First-principles data

crystal, symmetry, system, functional, remark, result, observed
Al4ZnNi, I41/amd, -, isotropic Eliashberg theory in r²SCAN, -, "superconducting critical temperature Tc (isotropic Migdal–Eliashberg, r2SCAN, with any spin–orbit coupling correction) 0.0 K", -
(001) In2Ba3O6 surface, I4/mmm, -, r²SCAN+rVV10, -, ionization potential (IP) 4.44 eV, -
Bi16O25, I-42m, -, r2SCAN meta-GGA, -, largest atomic magnetic moment 0.52 μB; saturation magnetisation μ_0M_s 0.03 T; E(lowest non-FM order) − E(FM) 4 meV per magnetic atom, -
BaCr3P4O14, P21/c, -, r²SCAN+U, the crystal is unstable, negative of the reaction energy with ice 1.13 eV per molecule, -
Ga5Co6Cr, Cmmm, -, r²SCAN+DMFT at 600 K with a fixed double counting, -, resistivity change with the assumed scattering rate scaled by 0.1 21 %; DMFT power factor in the paramagnetic state at 600 K 4.0 μW/(cm K²); paramagnetic-state electron thermal conductivity at 600 K from dynamical mean-field theory 11.3 W/m·K, -
(331) Bi3Ba surface, Pm-3m, -, r²SCAN+rVV10, -, work function φ 3.15 eV, -
LN-type TiZnO3, -, -, r²SCAN+rVV10, -, atomic volume 10.2 A^3/atom, -
ordered BaSe0.75S0.25, I4/mmm, "temperature: 300, grain: 20, mass of: S, mass: 79.9", "Boltzmann equation in r²SCAN+rVV10, with S's mass set to 79.9", -, "average lattice thermal conductivity at 300 K for a grain size of 20 nm (BTE, r2SCAN, atomic mass of one element modified) 2.34 W/m·K", -
InBi3S6, R3m, -, "derived from AMSET without the carriers' screening of phonons (r²SCAN's bands fitted to HSE06's, with spin-orbit coupling), and from the phonons' Boltzmann equation (r²SCAN+rVV10)", -, maximum n-type thermoelectric figure of merit at 600 K (κL scaled from 300 K) 0.2, -
BeZn2MgO4, I-42m, -, DD-RSH-CAM with spin-orbit coupling, -, theoretical minimum direct energy gap less the fundamental gap with the dielectric-dependent range-separated hybrid DD-RSH-CAM 0.00 eV, -
double perovskite CuSr2TeO6, -, -, HSE06 hybrid DFT, with a line 82% as strong at 375 cm⁻¹, position of the strongest IR peak (HSE06) 669 cm-1, -
NbTe4Br, C2/c, -, HSE06 hybrid DFT, -, theoretical energy gap 0.85 eV, -
Ta4Ag2O11, R-3c, -, r²SCANh, -, theoretical energy gap 3.82 eV, band gap = 3.9 eV (powder)
orthorhombic PbSrO3, -, -, HSE06 hybrid DFT, -, theoretical direct band gap 1.38 eV, band gap = 1.76 eV (optical)
Nb2ZrO6, P42/mnm, -, r2SCAN meta-GGA, -, density ρ 5.64 g/cm³; cohesive energy (E_coh) 6.98 eV/atom, -
BaN3Cl, P21/m, -, r²SCANh, -, atomic volume 19.4 A^3/atom, -
AlB2-type TaB2, P6/mmm, -, r2SCAN meta-GGA, -, rigidity modulus 210 GPa; tensile modulus 516 GPa, "shear modulus = 228 GPa (powder), Young's modulus = 478 GPa (ceramic, 298 K, extrapolated to zero porosity)"
Dy4SrBaO8, Pmc21, -, PBE0, -, electronic part of the relative permittivity (εel) 3.77; minimum optical phonon frequency at q = 0 52 cm-1; maximum phonon frequency ω_max at Γ (with NAC) 636 cm-1, -
SnZrGe, Cmcm, -, r2SCAN meta-GGA, -, atomic volume 20.6 A^3/atom, -
GaCo4Mn2Ge, P4/mmm, -, "Meep, on r²SCAN", -, WGP ER (λ = 248 nm) 26.5 dB; wire-grid transmittance T at λ = 248 nm 45 %, -
TaMg2N3, Cmc21, -, r²SCAN+rVV10, -, "lattice thermal conductivity along the most conductive direction at 300 K (BTE, r2SCAN) 37.65 W/m·K", -
ZrSc2O5, Pnma, -, HSE06 hybrid DFT, -, theoretical direct band gap 4.93 eV; bandgap calculated with spin–orbit coupling (SOC) 4.93 eV; density ρ 4.45 g/cm³; E_hull (compound itself excluded from the hull) 147 meV/atom, -
GaGeI, Cmcm, -, r²SCAN+rVV10, -, K0 26 GPa, -
ZrSmF7, P21, -, r2SCAN meta-GGA, -, K0 51 GPa, -
SnCa2O4, Pbam, -, HSE06 hybrid DFT, -, static εr 11.9, -
Sb2OSe2, C2/m, -, r²SCAN+rVV10, -, K0 30 GPa, -
IrAl6O12, R-3, "temperature: 300, mass of: Al, mass: 114.8", "Boltzmann equation in r²SCAN, with Al's mass set to 114.8", -, "average frequency-normalised phonon broadening at 300 K from Boltzmann transport in r2SCAN with a modified mass for one element 2.29 %; coherence fraction κC/(κP + κC) at 300 K from r2SCAN BTE calculations with one element's mass modified 8.26 %; 4-phonon to total scattering rate ratio τ_4ph⁻¹/τ_tot⁻¹ for heat-carrying modes with one element's mass rescaled (phonon BTE, r2SCAN, 300 K) 4.8 %; mean free path Λ50 at which the normalized cumulative κ_lat reaches 0.5 (r²SCAN BTE, one element's mass modified, T = 300 K) 54.5 nm", -
LiMnVO4, Cmcm, (010) surface, r²SCAN+U, -, ionization potential (IP) 6.92 eV, -
15R-ZnS, -, -, HSE06 hybrid DFT, -, theoretical energy gap 3.43 eV, "ZnS (sphalerite, F-43m): band gap = 3.54 eV (298 K)"
(0001) SnPbO3 surface, R-3, -, r²SCAN+rVV10, -, ionization potential (IP) 5.70 eV, -
Sc4C2S, R-3m, -, r2SCAN meta-GGA, -, ΔHf -1.13 eV/atom, -
ScHfRh2, I4/mmm, -, r2SCAN meta-GGA, -, net magnetic moment μ 0.00 Bohr magnetons per atom, -